DFT results

Within N12-SX, CsPbGaCl6 [P312] is found to have a calculated smallest valence-to-conduction band gap at the same k-point of 4.780 eV.

MgZn3Se4 [P-43m] (in the unit cell of MgZn3S4) was studied in DFT-r2SCAN, where its static dielectric constant equals 8.

Experimentally, unstrained PdSi (Pnma) has a volume of 14.51 Å³/atom (diffraction). MnP-type PdSi [Pnma] (-1% biaxial strain in the (001) plane) was studied in DFT (LDA), where its average volume per atom equals 14 A^3/atom.

Within PET-MAD-S 1.6 (machine-learned potential), KGaSi [P-6m2] (remark: without LO-TO splitting) is found to have a highest phonon wavenumber at q = 0 (without LO–TO splitting) of 368 1/cm.

Sc2TeS [R3m] was studied in DFT-HSE06, where its average volume per atom equals 21 A^3/atom.

When HfNCl (β, R-3m) is measured, the band gap is 3.5 eV (indirect, approximate). HfNCl (hafnium chloronitride) [Pmmn] was studied in HSE06+D3(BJ), where its calculated E_gap equals 3.3 eV.

Within DFT-r2SCAN, KAg3ZrSe4 [P-43m] (+1.6% uniaxial strain along [110]) (remark: without LO-TO splitting) is found to have a highest phonon wavenumber at q = 0 (without LO–TO splitting) of 283 1/cm.

RbNa5P2 [P3m1] was studied in DFT-HSE06, where its calculated E_gap equals 0.6 eV.